First-principles data

According to r2SCAN0, rhombohedral CdAl<sub>4</sub>As<sub>4</sub>S in #160 (biaxially strained by -0.75% in the (0001) plane) has a theoretical bandgap of 3.15 eV.

According to DFT-HSE06, tetragonal RuCuIn intermetallic in #129 has a theoretical bandgap of 0.00 eV.

At the r2SCAN+SOC level, orthorhombic Hf<sub>3</sub>Nb<sub>3</sub>Pd<sub>2</sub> intermetallic in #71 shows a theoretical bandgap of 0.00 eV.

At the HISS+SOC level, trigonal GaAlPN in #156 (remark: doubtful: so small a gap may close between the k-points) shows a theoretical bandgap of 0.02 eV.

According to r2SCANh, tetragonal Na<sub>3</sub>BrI<sub>2</sub> in #139 has a theoretical bandgap of 5.01 eV.

According to DFT (LDA), rhombohedral Al<sub>5</sub>B<sub>2</sub>P<sub>2</sub>Sb<sub>5</sub> in #160 (at the lattice parameters of Al<sub>5</sub>B<sub>2</sub>P<sub>2</sub>As<sub>5</sub>) has a theoretical bandgap of 0.00 eV.

According to DFT-HSE06, Zr2Zn in C2/m (on the lattice of Zr2Au) (remark: doubtful) has a theoretical bandgap of 0.00 eV.

According to DFT (LDA), monoclinic zirconium selenide (ZrSe<sub>3</sub>) in #11 (-1% uniaxial deformation along [010]) (remark: doubtful: the gap is so narrow that the bands may be crossed or inverted) has a theoretical bandgap of 0.14 eV. In experiments on unstrained ZrSe3 (ZrSe3 type, P21/m), the optical gap is 1.25 eV.

At the DFT-HSE06 level, tetragonal lutetium osmium aluminum boride (LuOs<sub>2</sub>Al<sub>2</sub>B) in #123 shows a theoretical bandgap of 0.00 eV.

At the N12-SX level, wurtzite BeTe in #186 (biaxially strained by -1.2% in the (0001) plane) shows a theoretical bandgap of 2.88 eV. As measured, unstrained BeTe (F-43m) has a band gap of 2.8 eV (indirect).

At the DFT-HSE06 level, trigonal Cd<sub>2</sub>SeTe in #156 shows a theoretical bandgap of 1.05 eV.

At the r2SCAN+rVV10 level, tetragonal Zr<sub>4</sub>GeSi in #97 (-4.5% biaxial strain in (100), no Poisson relaxation) shows a theoretical bandgap of 0.00 eV.

According to DD-r2SCANH+SOC, orthorhombic La<sub>2</sub>SeSF<sub>2</sub> in #44 has a theoretical bandgap of 2.82 eV.

At the DFT-HSE06 level, tetragonal rubidium silver calcium hydride (RbAgCaH<sub>4</sub>) in #107 shows a theoretical bandgap of 2.62 eV.

According to AM05, tetragonal Sc<sub>5</sub>RuAl<sub>4</sub> intermetallic in #123 has a theoretical bandgap of 0.00 eV.

At the DFT-HSE06 level, monoclinic gallium aluminum nitride (GaAlN<sub>2</sub>) in #8 shows a theoretical bandgap of 4.29 eV.

At the DFT-HSE06 level, Mg6ZnGa in I4/mmm shows a theoretical bandgap of 0.00 eV.

At the SCAN+rVV10 level, monoclinic Sb<sub>2</sub>Se<sub>2</sub>Te in #12 shows a theoretical bandgap of 0.35 eV.

According to HISS, Nb2TiMo in Cmm2 has a theoretical bandgap of 0.00 eV.

According to HISS, tetragonal TaNbCo<sub>4</sub>Al<sub>6</sub> intermetallic in #139 has a theoretical bandgap of 0.00 eV.

At the DFT-HSE06 level, rhombohedral MgRh<sub>5</sub> intermetallic in #155 (biaxially strained by -1.2% in the (0001) plane) shows a theoretical bandgap of 0.00 eV.

According to DFT-r2SCAN, rhombohedral magnesium zinc telluride (MgZn<sub>3</sub>Te<sub>4</sub>) in #160 has a theoretical bandgap of 1.84 eV. Measurements on MgZn3Te4 (alloy, F-43m) find a band gap of 2.4 eV (UV-vis-NIR transmittance).

According to ωB97X, trigonal GeSi<sub>5</sub>C<sub>6</sub> in #156 has a theoretical bandgap of 7.57 eV.

At the WC level, Ti2NbSn in P4/mmm shows a theoretical bandgap of 0.00 eV.